Within RPBE, Ti4Sm2BaO12 (space group Pm) is found to have a lattice constant a of 12.429 Å, a lattice constant b of 7.708 Å, a lattice constant c of 23.349 Å and a cell angle β of 91.10 degrees.
D022 Al3Ti (space group I4/mmm) was studied in HSE06, where its volume equals 15.7 Å³/atom.
bismuthinite (Bi2S3) was studied in PET-OMATPES (a learned potential that was trained on r²SCAN), at its own relaxed structure and not DFT's, where its volume equals 25.8 Å³/atom. Measurements on it find a volume of 25.36 Å³/atom (diffraction).
Ti6Na2O13 (space group C2/m) was studied in rev-vdW-DF2, where its energy of formation equals -3.06 eV/atom. Measurements on it find a formation enthalpy of -6320 kJ/mol (powder, 298.15 K, hydrofluoric acid solution calorimetry).
Within PBE0, VPbO3Cl (space group Pnma) (after r2SCAN+rVV10 structural relaxation) is found to have a computed band gap of 3.91 eV. Measurements on it find a band gap of 2.25 eV (powder, diffuse reflectance).
monoclinic Ga2S3 was studied in r²SCAN+D3, where its lattice constant a equals 11.129 Å, its lattice constant b equals 6.398 Å, its lattice constant c equals 7.022 Å and its cell angle β equals 121.06 degrees. As measured, it has a = 11.117, b = 6.404, c = 7.03 Å (powder, X-ray diffraction, on the paper's own axes).
MnPb2O4 (space group P-42_1c) was studied in optB88-vdW (remark: in its own antiferromagnetic order), where its net moment equals 0.00 μB/atom.
orthorhombic I (space group Cmce) (after r2SCAN+rVV10 structural relaxation) was studied in r2SCAN, where its electronic permittivity equals 10.8.
chalcopyrite-type ZnGeP2 (single point on the r2SCAN geometry) was studied in G0W0@HSE06, where its computed band gap equals 2.15 eV. In the lab, it shows a band gap of 2.0 eV (single crystal, absorption edge and electroreflectance).
SnGa4Ba4Se12 (space group P-42_1c) was studied in r²SCAN+rVV10, where its lattice constant a equals 13.663 Å and its lattice constant c equals 6.487 Å. In the lab, it shows a = 13.607, c = 6.51 Å (tetragonal).
Within optB86b-vdW, Ca3Cr2Si3O12 (space group Ia-3d) is found to have a volume of 10.9 Å³/atom. Experimentally, Ca3Cr2Si3O12 (Ia-3d) has a volume of 10.79 Å³/atom (diffraction).
Within PBEsol, AuCu3-type Pt3Y is found to have a volume of 16.8 Å³/atom. Experimentally, it has a volume of 16.93 Å³/atom (diffraction).
α-ThC2 (space group C2/c) was studied in PBEsol, where its volume equals 15.1 Å³/atom. Experiment gives it a volume of 14.69 Å³/atom (diffraction).
ZnAs (space group Pbca) was studied in HSE06, where its volume equals 19.7 Å³/atom. When it is measured, the volume is 19.49 Å³/atom (300 K, diffraction).
Within r²SCAN with spin-orbit coupling, skutterudite CoAs3 (single point on the r2SCAN geometry) is found to have a computed least direct gap of 0.17 eV. Measurements on it find a band gap of 0.18 eV (skutterudite, polycrystal, hot-pressed, thermal gap from resistivity).
Within r²SCAN+U+rVV10 with independent particles and G0W0's gap, CdCl2-type NiI2 (space group R-3m) (structure optimized with r2SCAN+rVV10+U) is found to have an electronic permittivity of 5.83.